{"formula": "MnVAsSb", "sg": "P3m1", "case": "at 2 GPa", "xc": "GGA-PBEsol", "volume [Å3/atom]": 17}
{"formula": "hexagonal MgS", "sg": "P6₃mc, no. 186", "case": "+1.5% biaxial strain in the (0001) plane", "xc": "GGA-PBEsol", "volume [Å3/atom]": 23, "expt.": "unstrained MgS (Fm-3m): volume = 17.61 Å³/atom (diffraction)"}
{"formula": "Hf₂Se₃Te₃Ti", "case": "isolated sheet, +1% biaxial strain in its plane", "xc": "GGA-PBE", "computed electronic band gap [eV]": 0.0}
{"formula": "SnGe", "sg": "F-43m", "xc": "GGA-PBEsol", "volume [Å3/atom]": 30}
{"formula": "rhombohedral CdMgS₂", "sg": "R3̄m, no. 166", "case": "at 4 GPa", "xc": "r²SCAN", "volume change [%]": -4.349}
{"formula": "CuPt-ordered As₂GaIn", "sg": "R3m, no. 160", "xc": "GGA-PBE", "lowest zone-centre optic mode frequency (negative when imaginary) [cm⁻¹]": 48.89}
{"formula": "tetragonal O₆Pb₂TiZr", "sg": "I4/m, no. 87", "xc": "GGA-PBE", "remark": "doubtful", "CBM effective mass [m_e]": 0.82}
{"formula": "HfZrCN", "sg": "P4/mmm", "xc": "GGA-PBEsol", "θD^el [K]": 627.2}
{"formula": "tetragonal Ag₂GePbSe₄", "sg": "I4̄, no. 82", "xc": "GGA-PBEsol", "volumetric mass density [g/cm3]": 6.035, "mean nearest-neighbor separation [Å]": 2.519, "length of lattice vector a [Å]": 5.979, "cell parameter along the c axis [Å]": 12.49, "Ag-site bond length averaged over the 4 nearest neighbours [Å]": 2.627}
{"formula": "cubic MnS", "sg": "Fm3̄m, no. 225", "xc": "GGA-PBE", "remark": "not the ground state", "total magnetic moment per atom [μ_B/atom]": 2.1}
{"formula": "hexagonal O₂Si", "sg": "P6₃22, no. 182", "xc": "PET-OMat-S (machine-learned potential)", "volume [Å3/atom]": 16, "expt.": "O2Si (P3221): volume = 12.58 Å³/atom (298 K, diffraction)"}
{"formula": "zinc-blende BP", "sg": "F-43m", "case": "-2% uniaxial strain along [110]", "xc": "GFN1-xTB (tight binding)", "E_strained − E_unstrained [meV atom⁻¹]": 5.099, "stress along the uniaxial loading direction (positive for tension) [GPa]": -6.933}
{"formula": "monoclinic Pt₂SSe₃", "sg": "Pm, no. 6", "case": "Pm order with 33% unlike pairs", "xc": "rev-vdW-DF2", "volume [Å3/atom]": 20}
{"formula": "monoclinic MoN₂O₂Ti", "sg": "C2/m, no. 12", "xc": "GGA-PBE", "directionally averaged hole effective mass (harmonic mean) [m_e]": 1.903}
{"formula": "orthorhombic Mo₂W", "sg": "Fmmm, no. 69", "xc": "r²SCAN", "N(E) within ~0.2 eV of EF [states/eV per atom]": 0.491, "average electron speed at the Fermi level [10⁵ m/s]": 8.007}
{"formula": "rhombohedral C₂SiTa", "sg": "R3m, no. 160", "xc": "MACE-MPA-0 (machine-learned potential)", "remark": "without LO-TO splitting", "maximum zone-center phonon frequency (no LO-TO splitting) [cm⁻¹]": 645}
{"formula": "Pt3NiGe2Si2", "sg": "Pm", "case": "-3% biaxial strain in the (001) plane", "xc": "GGA-PBEsol", "length of lattice vector a [Å]": 5.410, "length of lattice vector b [Å]": 3.457, "cell parameter along the c axis [Å]": 6.166, "volumetric mass density [g/cm3]": 12.18, "mean nearest-neighbor separation [Å]": 2.407, "d_min(Pt–first shell) [Å]": 2.400}
{"formula": "monoclinic AlGaO₆Y₂", "sg": "Cm, no. 8", "xc": "GGA-PBE", "remark": "doubtful: it includes the strain energy of another functional's geometry", "ΔHf [eV per atom]": -2.9}
{"formula": "tetragonal CuGaSeTe", "sg": "P4/mmm, no. 123", "xc": "MACE-MPA-0 (machine-learned potential)", "bulk elastic modulus [GPa]": 56}
{"formula": "rhombohedral AsMgPSi", "sg": "R3m, no. 160", "case": "+3% biaxial strain in the (0001) plane", "xc": "LAK", "N(E) within ~0.2 eV of EF [states/eV per atom]": 0.145, "mean in-plane stress σ∥ (positive = tensile) [GPa]": 3.450}
{"formula": "monoclinic HfO₇TiY₂", "sg": "Cm, no. 8", "case": "-1% biaxial strain in the (010) plane", "xc": "GGA-PBE", "length of lattice vector a [Å]": 6.753, "length of lattice vector b [Å]": 9.647, "cell parameter along the c axis [Å]": 5.393, "volumetric mass density [g/cm3]": 4.965, "mean nearest-neighbor separation [Å]": 1.954, "d_min(Ti–first shell) [Å]": 1.795}
{"formula": "AuCr2CoO4", "sg": "C2/m", "xc": "MACE-MPA-0 (machine-learned potential)", "lowest zone-centre optic mode frequency (negative when imaginary) [cm⁻¹]": 61.08}
{"formula": "TeZn", "xc": "RPBE", "volume [Å3/atom]": 31, "expt.": "volume = 28.08 Å³/atom (diffraction)"}
{"formula": "hexagonal AuPt", "sg": "P6̄m2, no. 187", "xc": "GGA-PBEsol", "ΔHf [eV per atom]": 0.1}